rock-salt lithium iodide; vdW-DF-cx; bulk modulus 23 GPa [observed: bulk modulus 18.8 GPa (NaCl type, mean cation polyhedral modulus, equals crystal's by symmetry)]
rhombohedral lanthanum aluminum oxide; r2SCANh; bulk modulus 206 GPa [observed: bulk modulus 195.8 GPa (average of Carpenter et al.'s measured elastic constants)]
zinc-blende GaSb (space group F-43m), on the r2SCAN+rVV10 structure; AFQMC, under hydrostatic pressure (remark: in a supercell of 8 atoms, carried to the infinite crystal by the RPA); bulk modulus 70 GPa [observed: bulk modulus 56.3 GPa (zincblende)]
AlTi4N3 (space group P63/mmc); DFT (PBEsol); bulk modulus 213 GPa [observed: bulk modulus 185 GPa (sound velocities)]
B2 caesium chloride; SCAN; bulk modulus 22 GPa [observed: bulk modulus 17.1 GPa (isothermal, static compression)]
gadolinium calcium oxoborate (space group Cm); r2SCAN+rVV10; bulk modulus 111 GPa
CdI2-type cobalt dibromide; LAK, Reuss's bound, as under hydrostatic pressure; bulk modulus 20 GPa [observed: bulk modulus 24.9 GPa]
Mo2BC (space group Cmcm); HSE06+D3; bulk modulus 379 GPa
eta-carbide-type Ti4Ni2O; r2SCAN+D4; bulk modulus 175 GPa
Ti3AlC2 (space group P63/mmc); LAK; bulk modulus 169 GPa [observed: bulk modulus 165 GPa (295 K)]
Fe3Si (space group Fm-3m); PBE0; bulk modulus 123 GPa
H-phase Ti2AlC; vdW-DF2; bulk modulus 123 GPa [observed: bulk modulus 144 GPa (polycrystal, ultrasonic speeds of sound)]
uvarovite (Ca3Cr2Si3O12); BLYP; bulk modulus 137 GPa [observed: bulk modulus 162 GPa (uvarovite, garnet, single crystal, 298 K, adiabatic)]
hexagonal lanthanum(III) oxide; hybrid DFT (HSE06); bulk modulus 123 GPa [observed: bulk modulus 102 GPa (powder, high-pressure X-ray diffraction)]
NaVSi2O6 (space group C2/c); r2SCAN+rVV10; bulk modulus 127 GPa [observed: bulk modulus 114.7 GPa (single crystal, single-crystal XRD in diamond-anvil cell to 11 GPa)]
Cs2W3O9(TeO3) (space group P63); HSE06+D3; bulk modulus 61 GPa
bütschliite K2Ca(CO3)2; optB88-vdW, Reuss's bound, as under hydrostatic pressure; bulk modulus 49 GPa [observed: bulk modulus 48.8 GPa (single crystal, 298 K, single-crystal synchrotron XRD in helium to 6 GPa)]
AuIn2 (space group Fm-3m); revPBE+D3; bulk modulus 65 GPa
neodymium orthophosphate (space group P21/c); DFT (PBEsol); bulk modulus 124 GPa [observed: bulk modulus 127 GPa (polycrystal)]
inverse spinel NFO (space group Imma); PBEsol, Reuss's bound at 300 K, on the crystal relaxed again in that; bulk modulus 184 GPa [observed: NiFe2O4 (Fd-3m): bulk modulus 187.7 GPa (polycrystal, 298 K, adiabatic)]
rock-salt ytterbium(II) sulfide (space group Fm-3m); DFT (LDA); bulk modulus 80 GPa [observed: bulk modulus 72 GPa]
rhombohedral Bi (space group R-3m); r2SCAN, Reuss's bound, as under hydrostatic pressure; bulk modulus 25 GPa [observed: bulk modulus 31.5 GPa (298 K, isothermal)]
rock-salt YSb (space group Fm-3m); BLYP; bulk modulus 55 GPa [observed: bulk modulus 58 GPa (synchrotron powder X-ray diffraction under pressure)]
terbium orthophosphate (space group I41/amd); optB88-vdW; bulk modulus 148 GPa